compound  symmetry  case  functional  result  observed
CrAsO4  I41md  gap: HSE06, wavelength: 589, thickness: 500  r²SCAN with independent particles and HSE06's gap, at long wavelengths  independent-particle refractive index in the long-wavelength limit 2.14; static birefringence Δn (IPA) 0.165  -
Ba2FeReO6  Fm-3m  -  r2SCAN  maximum atomic magnetic moment μ_max 3.72 Bohr magnetons; μ0M 0.27 T; abs((N_↑ − N_↓)/(N_↑ + N_↓)) at EF 100 %; energy of the lowest non-ferromagnetic order relative to the ferromagnetic state 56 meV per magnetic atom  saturation moment per atom 0.3 μB (ordered double perovskite, high-field magnetization)
ScPt4AuGe  P4/mmm  -  r2SCAN  shear modulus μ 64.2 GPa; E 174 GPa  -
Mn3Ni2PtAs3  I-4m2  -  r2SCAN  maximum atomic magnetic moment μ_max 3.82 Bohr magnetons; μ0M 1.00 T; abs((N_↑ − N_↓)/(N_↑ + N_↓)) at EF 68 %; energy of the lowest non-ferromagnetic order relative to the ferromagnetic state 47 meV per magnetic atom  -
Rb6V11O28  Cm  -  r²SCAN+U  atomic volume 15.4 Å^3/atom  -
Li2CuGaP2  I-42d  -  r²SCAN+rVV10  atomic volume 14.7 Å^3/atom  -
LaAsO3  P2_1/m  -  r2SCAN  density 6.13 g cm⁻³; formation energy with respect to competing phases -48 meV per atom; energy of cohesion 5.73 eV/atom  -
Mn3Ni8Cu2Ga3  Pmmm  -  r2SCAN  formation energy with respect to competing phases 25 meV per atom; electronic DOS g(EF) 0.37 per eV per atom  -
CuReO4Cl  Pmmn  -  r2SCAN  heat of formation -1.36 eV/atom  -
SrSe11O23  Pc  -  r²SCAN+rVV10  magnetization M 0.00 μB per atom  -
LiNiBe5  P-6m2  -  r2SCAN  magnetization M 0.00 μB per atom  -
LuTaTc2  P4/mmm  -  r2SCAN  heat of formation -0.26 eV/atom  -
LiMnPtSi  F-43m  -  r2SCAN  atomic volume 13.5 Å^3/atom  -
WNCl2  Cmcm  -  r²SCAN+U+rVV10  density 4.68 g cm⁻³; formation energy with respect to competing phases 227 meV per atom; electronic DOS g(EF) 0.13 per eV per atom  -
NaCrVO4  Imma  -  r2SCAN  heat of formation -2.38 eV/atom  -
Ti2Al5Si  P-4m2  -  r2SCAN  magnetization M 0.00 μB per atom  -
Cd3ZnSe4  I-42m  -  DD-r²SCANH with spin-orbit coupling  calculated energy band gap 1.92 eV  -
palladium dichloride  Pmma  -  PBE  density 2.72 g cm⁻³; energy of cohesion 2.72 eV/atom  PdCl2 (phase not stated): density 4 g/cm³ (291 K), cohesive energy 2.83 eV per atom (heats of formation)
SiNCl  Pca2_1  -  rev-vdW-DF2  heat of formation -1.28 eV/atom  -
Lu3TlAs2S2  R-3m  -  HSE06  calculated energy band gap 0.59 eV  -
LaIrF6  R-3m  -  HSE06  calculated minimum direct band gap 4.51 eV  -
Li4PtN2  Immm  -  r2SCAN  heat of formation -0.40 eV/atom  -
thortveitite (scandium pyrosilicate)  C2/m  -  DD-r²SCANH  calculated energy band gap 8.08 eV  -
tavorite-type ferric hydroxysulfate  C2/c  -  r²SCAN+rVV10  heat of formation -1.49 eV/atom  -